Simulation summary

PBEsol predicts that θ-Al2Cu (under biaxial strain of +2% in the (001) plane) has a volume of 15 Å³/atom. In the lab, unstrained Al2Cu (I4/mcm) shows a volume of 14.96 Å³/atom (diffraction).

r2SCAN predicts that Zr2N2O [P2_1/m] has a volume of 13 Å³/atom.

PET-OMat-S (machine-learned potential) predicts that Cu2ZnPbS4 [I-4] has a volume of 21 Å³/atom.

r2SCAN gives Li2MnO2 [Immm] (remark: not the ground state; doubtful: the run may have ended in a false, metastable or unconverged electronic or spin state) a volume of 10 Å³/atom. In the lab, Li2MnO2 (P-3m1) shows a volume of 9.38 Å³/atom (diffraction).

CHGNet 0.3.0 (machine-learned potential) predicts that Ba2ZrTiO6 [Fm-3m] has a volume of 14 Å³/atom.

PBE predicts that ErFeNiSi2 [I-4m2] has a volume of 15 Å³/atom.

MACE-MPA-0+D3(BJ) (machine-learned potential) predicts that lanthanum yttrium oxide [P3m1] (under biaxial strain of +3% in the (10-10) plane) has a volume of 15 Å³/atom.

CHGNet 0.3.0 (machine-learned potential) predicts that Si6C5Ge [Cm] has a volume of 12 Å³/atom.

MACE-MPA-0 (machine-learned potential) predicts that ScIn3O6 [R3] (-0.8% biaxial strain in the (0001) plane) has a volume of 13 Å³/atom.

CHGNet 0.3.0 (machine-learned potential) predicts that CaTaNb2O6 [Amm2] (under biaxial strain of -4.5% in the (100) plane) (remark: doubtful: it relaxed to a cell whose proportions differ from the given one's by over 8%) has a volume of 12 Å³/atom.

r2SCAN predicts that WTiRu2O8 [P2/m] (under uniaxial strain of -0.75% in the [001] direction) has a volume of 11 Å³/atom.

PBEsol gives MoCrC2 [P6_3/mmc] (under biaxial strain of -2% in the (0001) plane) a volume of 9 Å³/atom.